Calculated properties

HfSeTe, I(Te) defect in a sheet, dopant: I, 14.3% by GGA-PBEsol (remark: doubtful) -> work function φ 4.52 eV
Nb₂WMo₂ (space group R3̄m, #166), (0001) surface plane, 9.2 Å thick film by GGA-PBEsol -> work function φ 4.00 eV
titanium nitride (TiN), (110) surface plane, 9.0 Å thick film by GGA-PBEsol -> work function φ 3.17 eV [observed: TiN (Fm-3m): work function 3.74 eV]
niobium arsenide (NbAs) (space group I4₁md, #109), (110) surface plane, 7.3 Å thick film by DFT-LDA -> work function φ 4.33 eV
Ge₃H, 2D sheet, H → F in the outermost H layer by GGA-PBE -> work function φ 7.02 eV
aluminum (Al), (110) surface plane, 14.2 Å thick film by vdW-DF-cx -> work function φ 3.91 eV [observed: work function 4.28 eV (fcc, (110) face)]
HfNi3 (space group R-3m), (0001) surface, 12.7 Å film by r²SCAN -> work function φ 4.60 eV
Pd₆Ge₂Si (space group P6̄2m, #189), (101̄0) surface plane, 17.4 Å thick film by DFT-LDA -> work function φ 4.99 eV
antimony (Sb), (101̄1) slab, approx. thickness 11 Å, Bi instead of the outermost Sb by GGA-PBE (remark: doubtful: a label or description may not fit the structure that was computed) -> work function φ 4.01 eV
hexagonal titanium diboride, (112̄0) surface plane, 7.5 Å thick film by DFT-LDA -> work function φ 4.71 eV [observed: TiB2 (P6/mmm): work function 4.1 eV (298 K)]
Cu (space group Fm-3m), (110) surface, 5.0 Å film by DFT-LDA -> work function φ 4.51 eV [observed: work function 4.7 eV (fcc, (110) face)]
corundum-type titanium(III) oxide (space group R3̄c, #167), (0001) surface plane, 4.6 Å thick film by GGA-PBEsol -> work function φ 3.33 eV [observed: Ti2O3 (R-3c): work function 3.9 eV (single crystal, (10-12) face, UHV cleaved)]
HfMoSi (space group Pnma), (010) surface, 5.2 Å film by GGA-PBE -> work function φ 4.03 eV
tungsten disilicide (WSi₂), (0001) slab, approx. thickness 9 Å, V instead of the outermost W by GGA-PBEsol -> work function φ 4.17 eV
ZrTiSi₄ (space group Amm2, #38), (010) surface plane, 5.4 Å thick film by GGA-PBE -> work function φ 4.56 eV
GeGaSbTe₄, In(Ge) defect in a sheet, 1 of 4 replaced by GGA-PBE (remark: doubtful) -> work function φ 4.76 eV
MnCo₂Pd (space group P4mm, #99), (110) surface plane, 7.8 Å thick film by revPBE -> work function φ 4.35 eV
bcc iron, (110) surface plane, 7.9 Å thick film by RPBE -> work function φ 4.65 eV [observed: work function 5.12 eV ((110) face)]
Heusler MnNi₂Ge, (110) surface plane, 8.2 Å thick film by DFT-LDA -> work function φ 4.46 eV
TiNbSi₄ (space group Amm2, #38), (010) surface plane, 5.3 Å thick film by GGA-PBEsol -> work function φ 4.60 eV
dicopper antimonide (Cu₂Sb), (001) slab, slab thickness of about 12 Å by vdW-DF-cx -> work function φ 4.63 eV
CuSi₂P₃ (space group P3m1, #156), (112̄0) surface plane, 5.6 Å thick film by GGA-PBE -> work function φ 5.13 eV
TiHfCN (space group P4/mmm), (110) surface, 6.7 Å film by GGA-PBEsol -> work function φ 3.15 eV
MnP-type NiSi (space group Pnma), (001) surface, 11.2 Å film by GGA-PBE -> work function φ 4.44 eV [observed: NiSi (Pnma): work function 4.82 eV]